At the r2SCAN level, CoMnY [Imma] shows a density of 6.57 g/cm³, a cohesive energy of 4.10 eV/atom and a states at Fermi level of 0.66 per eV per atom.
According to r²SCAN+rVV10, Sn2Y2Ca2O [I4/mmm] has a net magnetic moment of 0.00 μB per atom.
At the r2SCAN level, Re6BC3 [P-6m2] shows a net magnetic moment of 0.00 μB per atom.
According to r2SCAN, SnLa2I2 [P-3m1] has a net magnetic moment of 0.00 μB per atom.
At the PBE level, LiTi3N [Pm-3m] shows a formation energy of -0.60 eV per atom.
At the r2SCAN level, NbTiSi [Pnma] shows a formation energy of -0.70 eV per atom.
According to HSE06, CuBiSe2 [Pnma] has a calculated least direct gap of 1.21 eV.
According to HSE06, Cu3LiP8 [P-1] has a calculated band gap of 1.52 eV.
According to r²SCAN+rVV10, PbCsCl3 [Pnma] has a formation energy of -1.83 eV per atom.
At the PBEsol+DMFT at 600 K level, FeNa3O4 [P2/c] (double counting: following, kelvin: 600) shows a magnetic ions' share of the states at the poorer edge of that gap of 28 %.
At the r²SCAN+rVV10 level, Ba2CuO2Cl [P-3m1] shows a formation energy of -2.33 eV per atom.
According to r²SCAN+rVV10, Rb2CsP [P6_3mc] has a formation energy of -0.32 eV per atom.
As measured, Li3Sb (P63/mmc) has a density of 2.96 g/cm³ (hexagonal, calculated density). According to PBE, α-Li3Sb has a density of 3.00 g/cm³, an energy above competing phases of -73 meV/atom and a cohesive energy of 2.52 eV/atom.
At the r2SCAN level, MgNaH2 [P4/mmm] shows a volume of 13.9 Å³ per atom.
Experiment gives SrTe (Fm-3m) a bulk modulus of 39.5 GPa (powder). At the r²SCAN+rVV10 level, rock-salt SrTe [Fm-3m] shows a bulk modulus of 37 GPa.
According to r²SCAN+U, FeNiY2O6 [P2_1/c] has a formation energy of -2.68 eV per atom.
According to r2SCAN, Al11Gd3 [Immm] has a volume of 19.4 Å³ per atom.
At the HSE06 level, LaBO3 [Pm-3m] shows a calculated least direct gap of 3.37 eV.
According to r²SCAN+U, V4O7F6 [R3] has a volume of 19.2 Å³ per atom.
According to r2SCAN, Zn4Li6O7 [R3] has a formation energy of -1.80 eV per atom.
According to r2SCAN, AlFeMnV [F-43m] has a shear modulus of 55 GPa and a Young's modulus of 141 GPa.
In experiments on ZnYCsSe3 (Cmcm), the density is 4.864 g/cm³ (orthorhombic, 153 K, calculated from lattice parameters, X-ray). At the r2SCAN level, ZnYCsSe3 [Cmcm] shows a density of 4.75 g/cm³, an energy above competing phases of -32 meV/atom and a cohesive energy of 3.98 eV/atom.
At the r²SCAN+D4 level, As4S7 [C2/m] shows a volume of 28.6 Å³ per atom.
As measured, BN (phase not stated) has a static permittivity of 4 (ceramic, hot-pressed, approximate). At the r2SCAN level, BN [R3m] shows a static dielectric constant of 6.9.
At the PBE0 level, RbAuBr3 [C2/m] shows a calculated band gap of 2.64 eV.
According to r2SCAN, AgThGeSb [P4/nmm] has a density of 9.11 g/cm³, an energy above competing phases of 39 meV/atom, a cohesive energy of 4.37 eV/atom and a states at Fermi level of 0.11 per eV per atom.
At the r2SCAN level, SnSm2S5 [Pbam] (remark: 4f moments left out) shows a net magnetic moment of 0.00 μB per atom.
At the r2SCAN level, Rb3P [P6_3/mmc] shows a density of 2.94 g/cm³, an energy above competing phases of 1 meV/atom and a cohesive energy of 1.69 eV/atom.
According to HSEsol, MgLi2Cl4 [I-42m] has a formation energy of -1.95 eV per atom.
At the r²SCAN+U level, MnFeRe2O8 [P-1] shows a formation energy of -1.83 eV per atom.
At the r²SCAN+U level, Fe2VO5 [C2/c] shows a density of 4.90 g/cm³ and an energy above competing phases of 28 meV/atom.
At the r2SCAN level, In6SmGe [Pmma] (remark: 4f moments left out) shows a net magnetic moment of 0.00 μB per atom.